the calcium bismuth antimonide Ca2BiSb2 in #71 (+2.4% biaxial strain in the (100) plane, other dimensions held) was studied in PBEsol, where its mean density of states in a window of roughly ±0.2 eV centred on EF equals 0.439 states/eV per atom, its strain energy equals 9.840 meV atom⁻¹ and its mean in-plane stress (negative in compression) equals 2.093 GPa. Within r2SCAN, BaHgAsH in #129 (-0.5% biaxial strain in the (001) plane) is found to have a mean density of states in a window of roughly ±0.2 eV centred on EF of 0.088 states/eV per atom, a strain energy of 0.255 meV atom⁻¹ and a mean in-plane stress (negative in compression) of -0.340 GPa. C15 ZrCo2 was studied in LDA, where its mean density of states in a window of roughly ±0.2 eV centred on EF equals 1.173 states/eV per atom. When NiSi2 (Fm-3m) is measured, the plasma energy is 4.6 eV. CaF2-type NiSi2 was studied in r2SCAN, where its mean density of states in a window of roughly ±0.2 eV centred on EF equals 0.274 states/eV per atom, its average band velocity magnitude at EF equals 6.650 10⁵ m/s, its directionally averaged bare plasma frequency equals 5.349 eV and its bulk resistivity × MFP, directional mean equals 13.87 10⁻¹⁶ Ω m². Within SOGGA11, SrTa2Si2C in #123 (on the lattice of SrMo2Si2C) is found to have a mean density of states in a window of roughly ±0.2 eV centred on EF of 0.410 states/eV per atom. the V-Cr-Ni compound V4CrNi in #123 was studied in LDA, where its mean density of states in a window of roughly ±0.2 eV centred on EF equals 1.204 states/eV per atom. Within r2SCAN+rVV10, Ti3CuAl2 in P2/m is found to have a mean density of states in a window of roughly ±0.2 eV centred on EF of 0.966 states/eV per atom. the calcium nickel nitride CaNiN in #131 was studied in r2SCAN, where its mean density of states in a window of roughly ±0.2 eV centred on EF equals 0.450 states/eV per atom. Within AM05, YNi2GeP in #107 (on the lattice of YRu2GeP) is found to have a mean density of states in a window of roughly ±0.2 eV centred on EF of 0.461 states/eV per atom. Within SCAN, ordered V2Ge0.5Si0.5N in #187 is found to have a mean density of states in a window of roughly ±0.2 eV centred on EF of 0.815 states/eV per atom. GeSe in #139 (at 2 GPa) was studied in rVV10, where its mean density of states in a window of roughly ±0.2 eV centred on EF equals 0.131 states/eV per atom. Within r2SCAN+rVV10, the lanthanum nickel oxide La2NiO2 in #139 (on the lattice of La2NiN2) is found to have a mean density of states in a window of roughly ±0.2 eV centred on EF of 0.473 states/eV per atom. Within PBEsol, the vanadium nickel silicide VNi2Si2 in #139 is found to have a mean density of states in a window of roughly ±0.2 eV centred on EF of 0.570 states/eV per atom, a spin polarisation in the vicinity of the Fermi level of -11.26 % and a highest spin magnetic moment among all atomic sites of 0.758 μB. Within PBEsol+SOC, W3VC2Si2 in #156 (on the lattice of W3TiC2Si2) is found to have a mean density of states in a window of roughly ±0.2 eV centred on EF of 0.589 states/eV per atom. the Ta-Cu-Al compound TaCu6Al in #123 (on the lattice of TaPd6Al) was studied in HSE06, where its mean density of states in a window of roughly ±0.2 eV centred on EF equals 0.454 states/eV per atom. the Ag-Ni-Sn compound AgNiSn in #129 was studied in PBEsol, where its mean density of states in a window of roughly ±0.2 eV centred on EF equals 0.594 states/eV per atom, its directionally averaged bare plasma frequency equals 5.632 eV, its free-carrier plasma energy in the ab plane equals 5.961 eV, its Drude plasma frequency for light polarized along c equals 4.911 eV, its bulk resistivity × MFP, directional mean equals 9.596 10⁻¹⁶ Ω m² and its basal-plane ρλ equals 8.512 10⁻¹⁶ Ω m². the Ag-Rh-Ni compound Ag4RhNi in #97 was studied in r2SCAN, where its mean density of states in a window of roughly ±0.2 eV centred on EF equals 0.453 states/eV per atom, its spin polarisation in the vicinity of the Fermi level equals -28.26 %, its highest spin magnetic moment among all atomic sites equals 0.809 μB, its directionally averaged bare plasma frequency equals 5.458 eV, its free-carrier plasma energy in the ab plane equals 4.895 eV and its Drude plasma frequency for light polarized along c equals 6.437 eV. Ag2CuAl in P2/m was studied in HISS, where its mean density of states in a window of roughly ±0.2 eV centred on EF equals 0.235 states/eV per atom and its average band velocity magnitude at EF equals 10.78 10⁵ m/s. Within PBEsol, 4H hexagonal Ag (-2% biaxial strain in the (0001) plane) is found to have a mean density of states in a window of roughly ±0.2 eV centred on EF of 0.270 states/eV per atom, an average band velocity magnitude at EF of 13.71 10⁵ m/s and a mean in-plane stress (negative in compression) of -4.607 GPa. Y3GeTe2 in #164 was studied in PBEsol, where its mean density of states in a window of roughly ±0.2 eV centred on EF equals 0.330 states/eV per atom, its shear modulus (VRH average) equals 38.86 GPa, its polycrystalline Young's modulus (Hill) equals 97.46 GPa, its C11 equals 118.7 GPa, its C12 equals 33.32 GPa and its C13 equals 48.87 GPa. Within r2SCAN, ordered Mg0.5Zn1.5Pt in #191 is found to have a mean density of states in a window of roughly ±0.2 eV centred on EF of 0.300 states/eV per atom. B19 VPt in #51 (+1.6% uniaxial strain along [010]) was studied in r2SCAN+SOC, where its mean density of states in a window of roughly ±0.2 eV centred on EF equals 0.967 states/eV per atom, its average band velocity magnitude at EF equals 3.063 10⁵ m/s, its strain energy equals 5.057 meV atom⁻¹ and its uniaxial stress σ (positive in tension) equals 7.147 GPa. the titanium vanadium silicide Ti2VSi3 in #38 (at 8 GPa) was studied in r2SCAN, where its mean density of states in a window of roughly ±0.2 eV centred on EF equals 0.527 states/eV per atom. the magnesium yttrium copper silicide MgYCu2Si2 in #164 was studied in PBEsol, where its mean density of states in a window of roughly ±0.2 eV centred on EF equals 0.353 states/eV per atom, its shear modulus (VRH average) equals 67.76 GPa, its polycrystalline Young's modulus (Hill) equals 166.6 GPa, its C11 equals 234.3 GPa, its C12 equals 67.77 GPa and its C13 equals 56.45 GPa.